crystal & space group & theory & result & measured \\
\hline
Cd$_{2}$STe & P$\bar{4}$m2 & LDA & G$_{H}$ 15.88 GPa; Young's modulus E in the Hill approximation 43.35 GPa; C$_{11}$ 82.68 GPa; C$_{12}$ 32.72 GPa; C$_{13}$ 46.48 GPa & - \\
CaMg$_{2}$Bi$_{2}$ & P$\bar{3}$m1 & LDA & G$_{H}$ 26.41 GPa; Young's modulus E in the Hill approximation 65.54 GPa; C$_{11}$ 80.03 GPa; C$_{12}$ 29.67 GPa; C$_{13}$ 23.41 GPa & - \\
InCu$_{3}$S$_{3}$ & R$\bar{3}$ & MACE-MPA-0 (machine-learned potential) & G$_{H}$ 23.73 GPa; Young's modulus E in the Hill approximation 62.21 GPa; C$_{11}$ 89.57 GPa; C$_{12}$ 44.73 GPa; C$_{13}$ 34.80 GPa; C$_{33}$ 87.01 GPa & - \\
stishovite (SiO2) & P42/mnm & PET-MAD-S 1.6 (machine-learned potential) & G$_{H}$ 221.7 GPa; Young's modulus E in the Hill approximation 529.6 GPa; C$_{11}$ 425.7 GPa; C$_{12}$ 176.1 GPa; C$_{13}$ 186.7 GPa; C$_{33}$ 723.1 GPa & shear modulus 217 GPa (stishovite), Young's modulus 536.2 GPa (stishovite), C11 453 GPa (stishovite (rutile structure), 298 K), C12 211 GPa (stishovite (rutile structure), 298 K), C13 192 GPa (single crystal, Brillouin scattering), C33 776 GPa (stishovite (rutile structure), 298 K) \\